First-principles data

Pb7 S1 Se4 Te2 (I4mm), neutral Pb vacancy defect (v_Pb) (site 3 of 7), 28-atom supercell by DFT-HSE06 -> calculated widest gap near the Fermi level 0.529 eV, calculated gap between filled and empty levels 0.529 eV
Br6 Cs1 In2 Y1 (R3), neutral Y-on-In antisite defect (Y_In) (site 2 of 2), 30-atom supercell by GW (G0W0@r2SCAN) -> calculated widest gap near the Fermi level 2.402 eV, calculated gap between filled and empty levels 1.187 eV
iodine monochloride (Cm), S replacing Cl (S_Cl) (2-fold site), sublattice concentration 1/16 by HSE06+D3 -> calculated widest gap near the Fermi level 1.753 eV, calculated gap between filled and empty levels 1.305 eV, net spin moment of the cell 1 μB, largest spin moment on one atom 0.405 μB
chalcopyrite AgGaSe2 (I-42d), Cu substituting for Ag, 1 in 10 by GW (G0W0@r2SCAN) -> calculated widest gap near the Fermi level 0.983 eV, calculated gap between filled and empty levels 0.983 eV [lab value: undoped AgGaSe2 (I-42d): band gap = 1.8 eV (powder, optical band gap)]
PdGeS2Se (C2/m), Te substituting for S (2-fold site), 1 in 12 by DFT-r2SCAN -> calculated widest gap near the Fermi level 1.099 eV, calculated gap between filled and empty levels 1.099 eV
4H-zinc sulfide (P63mc), Ni replacing Zn (Ni_Zn) (site 2 of 2), sublattice concentration 1/16 by DFT-HSE06 (remark: doubtful: the run may have ended in a false, metastable or unconverged electronic or spin state) -> calculated widest gap near the Fermi level 1.602 eV, calculated gap between filled and empty levels 0.000 eV [lab value: undoped ZnS (4H, P63mc): band gap = 3.85 eV]
3R beta-CuCNS (R3m) by DFT-r2SCAN -> calculated widest gap near the Fermi level 2.383 eV, calculated gap between filled and empty levels 2.383 eV [lab value: band gap = 3.6 eV (beta, hexagonal (rhombohedral), powder, UV-visible absorption)]
tungsten trioxide (P-421m) by DFT (LDA) -> calculated widest gap near the Fermi level 1.003 eV, calculated gap between filled and empty levels 1.003 eV [lab value: WO3 (monoclinic, P21/c): band gap = 2.8 eV]
Cs4 K1 Rb1 Sb2 (P-6m2), neutral Sb vacancy defect (v_Sb) (next to 8 Cs and 3 K), 32-atom supercell by DFT-r2SCAN -> calculated widest gap near the Fermi level 0.349 eV, calculated gap between filled and empty levels 0.000 eV
In1 Sb1 Sn2 Te5 (P21), Hg replacing Sb (Hg_Sb), sublattice concentration 1/4 by DFT-HSE06 -> calculated widest gap near the Fermi level 0.856 eV, calculated gap between filled and empty levels 0.000 eV
Hg2 S4 Si1 (I-4), neutral S vacancy defect (v_S), 35-atom supercell by DFT-HSE06 -> calculated widest gap near the Fermi level 2.480 eV, calculated gap between filled and empty levels 2.480 eV
Cu4 K2 Se9 Y4 (C2/m) by DFT-HSE06 -> calculated widest gap near the Fermi level 1.618 eV, calculated gap between filled and empty levels 1.618 eV
HfV2O7 (Pa-3), H substituting for O (next to 2 V), 1 in 28 by DFT-HSE06 -> calculated widest gap near the Fermi level 2.478 eV, calculated gap between filled and empty levels 1.583 eV, net spin moment of the cell 1 μB, largest spin moment on one atom 0.418 μB
Pb2SSe (P4/mmm), neutral S vacancy, 32-atom cell by DFT-r2SCAN -> calculated widest gap near the Fermi level 0.286 eV, calculated gap between filled and empty levels 0.286 eV [lab value: undoped PbS0.5Se0.5 (alloy, Fm-3m): band gap = 0.33 eV (300 K)]
Ga3 In5 Se4 Te4 (Cm), neutral In vacancy defect (v_In) (site 5 of 5), 48-atom supercell by rVV10 (remark: doubtful: this method may have relaxed the cell to another structure than the given one) -> calculated widest gap near the Fermi level 0.221 eV
C2 N2 Ni1 S2 (C2/m) by DD-r2SCANH -> calculated widest gap near the Fermi level 2.928 eV, calculated gap between filled and empty levels 2.928 eV, largest spin moment on one atom 1.574 μB [lab value: band gap = 2.5 eV (powder, diffuse reflectance), ordered moment = 1.75 μB (for Ni, 1.5 K, neutron powder diffraction)]